{"compound": "BaSrNCl", "space_group": "P21/m", "method": "DFT-PBEsol", "volume [Å³ per atom]": 24}
{"compound": "Mn3Pd3Si2As", "space_group": "P-62m, no. 189", "method": "DFT-r2SCAN", "volume [Å³ per atom]": 15}
{"compound": "MgReCO6", "space_group": "P-1, no. 2", "method": "DFT-r2SCAN", "calculated band gap [eV]": 3.9}
{"compound": "petedunnite (CaZnSi2O6)", "method": "DFT-r2SCAN", "hole mass in the heaviest direction [mₑ]": 6.89, "holes' distance to the next band at their edge [eV]": 0.16, "electrons' least distance to the next band, among the states near their edge [eV]": 2.21, "holes' least distance to the next band, among the states near their edge [eV]": 0.00, "distance from the electrons' edge to the other spin's [eV]": 0.00, "distance from the holes' edge to the other spin's [eV]": 0.00}
{"compound": "Zr2P3S", "space_group": "P4mm, no. 99", "method": "isotropic Eliashberg theory in PBEsol", "superconducting temperature by isotropic Eliashberg theory [K]": 1.6}
{"compound": "NaAuSe", "space_group": "Pnma", "method": "DFT-HSE06", "calculated least direct gap [eV]": 2.09}
{"compound": "LaGeSi", "space_group": "I4_1md, no. 109", "method": "isotropic Eliashberg theory in PBEsol", "superconducting temperature by isotropic Eliashberg theory [K]": 4.1}
{"compound": "Tl2SrCl4", "space_group": "I4/mmm, no. 139", "method": "r2SCAN+rVV10", "static permittivity": 13}
{"compound": "Zr2SbN", "space_group": "P6_3/mmc, no. 194", "method": "DFT-r2SCAN", "density [g/cm³]": 7.55, "cohesive energy [eV/atom]": 5.92, "states at Fermi level [per eV per atom]": 0.392}
{"compound": "trilithium hexafluoroaluminate", "space_group": "R-3m, no. 166", "method": "r2SCAN+rVV10", "calculated least direct gap [eV]": 7.84}
{"compound": "SiHBr", "space_group": "P21/m", "method": "r2SCAN+D4", "density [g/cm³]": 2.47, "energy above competing phases [meV/atom]": 70}
{"compound": "CsNa2Ag3Sb2", "space_group": "R-3m, no. 166", "system": "temperature: 300", "method": "Boltzmann equation in PET-MAD, on a structure that the potential relaxed and DFT didn't", "mean lattice thermal conductivity at 300 K by the Boltzmann equation in a learned potential [W/(m K)]": 0.54, "lattice thermal conductivity in its best direction at 300 K by the Boltzmann equation in a learned potential [W/(m K)]": 0.56, "lattice thermal conductivity in its worst direction at 300 K by the Boltzmann equation in a learned potential [W/(m K)]": 0.49, "ratio of the best direction's lattice thermal conductivity to the worst's at 300 K by the Boltzmann equation in a learned potential": 1.13, "mean lattice thermal conductivity with one isotope of each element at 300 K by the Boltzmann equation in a learned potential [W/(m K)]": 0.54, "mean width of the phonons, as a share of their frequency, at 300 K by the Boltzmann equation in a learned potential [%]": 6.0}
{"compound": "SrAl2Sb2O7", "space_group": "R32, no. 155", "method": "DFT-r2SCAN", "density [g/cm³]": 4.26, "energy above competing phases [meV/atom]": 25, "cohesive energy [eV/atom]": 5.36}
{"compound": "RhTe6Cl3", "space_group": "R-3c, no. 167", "method": "DD-r2SCANH with spin-orbit coupling", "calculated band gap [eV]": 1.4}
{"compound": "Na3BP2", "space_group": "P21/c", "method": "DFT-HSE06", "calculated band gap [eV]": 2.7}
{"compound": "CsPtP", "space_group": "P-6m2, no. 187", "method": "DFT-r2SCAN", "energy of formation [eV per atom]": -0.6}
{"compound": "rhombohedral copper scandium oxide", "method": "DFT-r2SCAN", "calculated band gap [eV]": 2.5, "expt.": "optical gap 3.88 eV (3-layer polytype, powder, UV-vis absorption spectra)"}
{"compound": "BaTeS2", "space_group": "P-42_1m, no. 113", "method": "DD-RSH-CAM with spin-orbit coupling", "calculated excess of the least direct gap over the band gap by DD-RSH-CAM [eV]": 0.00}
{"compound": "Zr5F16", "space_group": "P4/nnc, no. 126", "method": "DFT-r2SCAN", "calculated band gap [eV]": 1.0}
{"compound": "La2CoMnO6", "space_group": "C2/m", "method": "r2SCAN, averaged at 300 K", "mean hole mass [mₑ]": 5.21}
{"compound": "Ba2PbO3", "space_group": "Cm, no. 8", "method": "DD-r2SCANH with spin-orbit coupling", "excess of the least direct gap over the band gap by DD-r2SCANH [eV]": 0.24}
{"compound": "Li2TlBi3F16", "space_group": "P2, no. 3", "method": "DFT-r2SCAN", "net moment [μB per atom]": 0.0}
{"compound": "BaZn2P2", "space_group": "P-3m1, no. 164", "method": "DFT-HSE06", "calculated least direct gap [eV]": 1.61}
{"compound": "Hg4Te3Se", "space_group": "P-43m", "method": "r2SCAN+rVV10", "volume [Å³ per atom]": 33}